Calculated properties

Crystal & Symmetry & System & Functional & Remark & Result & measured \\
\hline
Ga3PAs2 & Imm2 & - & r2SCAN meta-GGA & - & theoretical smallest direct gap 1.473 eV & - \\
ScSi2NbO8 & I-4m2 & - & DFT (PBE) & doubtful: it includes the strain energy of another functional's geometry & energy of formation -2.90 eV/atom & - \\
lanthanum orthotantalate & P2/c & uniaxially strained by +0.5% along [001] & WC & - & mean electron mass 1.58 m_e & - \\
Ba2SmV2O7 & I4/mmm & - & PBE+U & - & lattice constant a 4.012 Å; lattice constant c 20.72 Å & - \\
CsCl-type rhodium aluminide & - & - & r2SCAN meta-GGA & without LO-TO splitting & top optical phonon 293 cm-1 & - \\
Au3TaS2Te2 & Cmm2 & - & DFT (PBE) & - & hole mass (harmonic mean over directions) 0.355 m_e & - \\
lithium metavanadate & C2/c & - & PBE+U & - & lattice constant a 10.39 Å; lattice constant b 8.554 Å; lattice constant c 5.959 Å; β of the conventional cell 111.1 ° & a = 10.155, b = 8.421, c = 5.881 Å (powder XRD, on the paper's own axes) \\
ordered Cd0.2Hg0.8S & R3m & - & r2SCAN meta-GGA & doubtful: so small a gap may close between the k-points & theoretical band gap 0.06 eV & - \\
BaMnSb2 & I4/mmm & - & PBE+U & - & largest spin moment on one atom 4.371 μB & ordered moment = 3.95 μB (for Mn, at 4 K, by neutron diffraction, on a single crystal) \\
TaTiN2 & P4/mmm & +0.8% biaxial strain in the (001) plane & DFT (PBEsol) & - & density of states within about 0.2 eV of the Fermi level 0.414 states/eV per atom; mean Fermi velocity 8.856 10⁵ m/s & - \\
LiBeAs & P4/nmm & - & DFT (PBE) & - & lattice constant a 3.747 Å; lattice constant c 6.202 Å; density 3.466 g/cm³; mean distance to the nearest neighbour 2.444 Å & a = 3.749, c = 6.219 Å (X-ray diffraction), density = 3.41 g/cm³ (ZrSiS type, single crystal) \\
Ag3NbO4 & C2/c & - & DFT (PBE) & - & mean electron mass 3.18 m_e & - \\
ScGaAl2N4 & P3m1 & - & DFT-LDA & - & mean electron mass 0.94 m_e & - \\
PdCuSn2 & Pnnm & - & WC & without LO-TO splitting & top optical phonon 226 cm-1 & - \\
WTiCSi & R3m & - & r2SCAN meta-GGA & - & volume 13.1 Å³/atom & - \\
Ni3SeO6 & R3 & on the lattice of Ni3TeO6 & DFT (PBEsol) & - & mean distance to the nearest neighbour 1.963 Å; mean distance from the Se site to its 6 nearest neighbours 1.958 Å & - \\
RbNiCl3 & P63/mmc & - & r2SCAN meta-GGA & - & theoretical band gap 2.16 eV & - \\
Zn2PBr & - & atomically thin sheet & r2SCAN+D3(BJ) & doubtful & electron affinity 3.67 eV & - \\
ThInTe & P4/nmm & - & DFT (PBEsol) & - & theoretical band gap 0.00 eV & - \\
molybdenum(IV) telluride & - & atomically thin sheet & revPBE & - & electron affinity 3.74 eV & - \\
ordered InAs0.25P0.75 & Cm & Cm ordering, 46% unlike pairs & DFT (PBE) & - & energy of formation -0.23 eV/atom & - \\
Ti2W2NiCu3 & I4mm & - & DFT (PBE) & - & energy of formation 0.08 eV/atom & - \\
W3Se5S & - & sheet, +1% biaxial strain in its plane & HSE06@PBE & doubtful & electron affinity 3.14 eV & - \\
ordered GeS0.5Se0.5 & Pmn2_1 & -1.5% equibiaxial strain in (010) & rev-vdW-DF2 & - & mean electron mass 0.24 m_e & - \\